Simulation summary

Q: What does DFT (r2SCAN) give for orthorhombic Mn2AlB4 (Immm, No. 71)?
A: The magnetic moment is 0.0 μB per atom.

When Ca3AuN (Pm-3m) is measured, the volume is 22.42 Å³/atom (diffraction).
Q: What does DFT (PBEsol) give for antiperovskite Ca3AuN (compare: mixture)?
A: The volume in PBEsol is 21.66 Å³ per atom and the formation energy in PBEsol is -0.782 eV per atom.

Q: What does Boltzmann equation in r2SCAN give for orthorhombic BaZn2O3 (Immm, No. 71)?
A: The share of the lattice thermal conductivity that is tunnelling between modes in r2SCAN at 300 K is 9.83 %, the ratio of the best direction's lattice thermal conductivity to the worst's at 300 K by the Boltzmann equation in r2SCAN is 1.10, the lattice thermal conductivity in its worst direction at 300 K by the Boltzmann equation in r2SCAN is 3.94 W/(m K), the mean width of the phonons, as a share of their frequency, in r2SCAN at 300 K is 4.8 % and the mean lattice thermal conductivity at 300 K by the Boltzmann equation in r2SCAN is 4.09 W/(m K).

Q: What does r2SCAN with the coupling to phonons give for hexagonal Ba3Ag2Au3 (P-62m, No. 189)?
A: The Sommerfeld coefficient γ in r2SCAN is 8.30 mJ/(mol K²).

Q: What does DFT (r2SCAN) give for the (1-12) face of triclinic BaSrCeZrO6 (P-1, No. 2)?
A: The ionization energy is 5.7 eV.

Task: estimate the DFT (r2SCAN) result for orthorhombic Zr3CdO (Cmcm, No. 63).
Answer: volume 18 Å³ per atom

Task: estimate the DFT (r2SCAN) result for the (110) face of orthorhombic Ta3Al (Cmcm, No. 63).
Answer: surface energy 2.4 J/m²

Q: What does an independent-particle absorption spectrum (r2SCAN+U) give for monoclinic CuMnO2 (C2/m, No. 12)?
A: The limiting solar efficiency of a film 100 nm thick is 19.0 %.